{"compound": "rhombohedral BiSbSe2Te", "space_group": "R3m, rhombohedral", "method": "HSE06@PBE", "calculated band gap Eg [eV]": 0.96, "measured": "BiSbSe2Te (alloy, R-3m): band gap = 0.16 eV (300 K, onset of infrared transmittance)"}
{"compound": "tetragonal Mg5S4Te", "space_group": "I-4m2, tetragonal", "system": "(100) face, thickness t = 8.3 Å", "method": "HSE", "calculated band gap Eg [eV]": 2.75}
{"compound": "SiGe", "space_group": "R-3m", "method": "PW91", "calculated band gap Eg [eV]": 0.37, "measured": "Si0.5Ge0.5 (alloy, amorphous): optical gap = 1.45 eV (film, hydrogenated a-Si,Ge:H, about 50 at.% Ge, glow discharge, Tauc plot)"}
{"compound": "hexagonal KHgSb", "space_group": "P63/mmc, hexagonal", "system": "(11-20) face, thickness t = 4.8 Å", "method": "GGA-PBE", "calculated band gap Eg [eV]": 1.07, "measured": "KHgSb (P63/mmc): band gap = 0.2 eV (roughly, an indirect gap, at 10 K, by angle-resolved photoemission, on a single crystal)"}
{"compound": "tetragonal ZrOSe", "space_group": "P4/nmm, tetragonal", "system": "(100) face, thickness t = 9.1 Å", "method": "HSE06@PBE", "calculated band gap Eg [eV]": 2.02}
{"compound": "hexagonal Na3LiS4", "space_group": "P-6m2, hexagonal", "system": "(11-20) face, thickness t = 6.5 Å", "method": "HSE06@PBE", "calculated band gap Eg [eV]": 2.30}
{"compound": "tetragonal W7Mo", "space_group": "P-4m2, tetragonal", "method": "PBE+SOC", "calculated band gap Eg [eV]": 0.00}
{"compound": "rhombohedral RuCuAl4", "space_group": "R-3m, rhombohedral", "system": "(11-20) face, thickness t = 8.1 Å", "method": "DFT-LDA", "calculated band gap Eg [eV]": 0.00}
{"compound": "CoAl5", "system": "film with its surfaces parallel to the (001) planes, ~13 Å slab cut parallel to the {111} planes of the cubic parent structure", "method": "DFT-LDA", "calculated band gap Eg [eV]": 0.00}
{"compound": "orthorhombic InGaP2", "space_group": "Pmn21, orthorhombic", "system": "(100) face, thickness t = 4.0 Å", "method": "HSE06@PBE", "calculated band gap Eg [eV]": 2.70, "measured": "bulk Ga0.5In0.5P (alloy, F-43m): band gap = 1.9 eV (298 K, direct, random alloy (disordered Ga/In))"}
{"compound": "monoclinic MgSn4Se3Te2", "space_group": "Cm, monoclinic", "method": "HSE06@PBE", "calculated band gap Eg [eV]": 0.49}
{"compound": "monoclinic CsBSe3", "space_group": "P21/c, monoclinic", "method": "HSE06@PBE", "calculated band gap Eg [eV]": 2.59}
{"compound": "orthorhombic zirconium(IV) silicate", "space_group": "Pmc21, orthorhombic", "method": "HSE06@PBE", "calculated band gap Eg [eV]": 6.45, "measured": "ZrSiO4 (I41/amd): band gap = 7.1 eV (estimate from synchrotron-excited luminescence spectra)"}
{"compound": "monoclinic magnesium metagermanate", "space_group": "C2/m, monoclinic", "system": "(100) face, thickness t = 6.2 Å", "method": "RPBE", "calculated band gap Eg [eV]": 3.14, "measured": "bulk MgGeO3 (Pbca): optical gap = 5.68 eV (polycrystal, 295 K, diffuse reflectance)"}
{"compound": "rock-salt calcium monosulfide", "space_group": "Fm-3m, cubic", "system": "(001) face, thickness t = 5.6 Å", "method": "HSE", "calculated band gap Eg [eV]": 3.79, "measured": "bulk CaS (Fm-3m): band gap = 4.4 eV (indirect)"}
{"compound": "tetragonal PdAu2", "space_group": "I4/mmm, tetragonal", "system": "(001) face, thickness t = 18.1 Å", "method": "WC", "calculated band gap Eg [eV]": 0.00}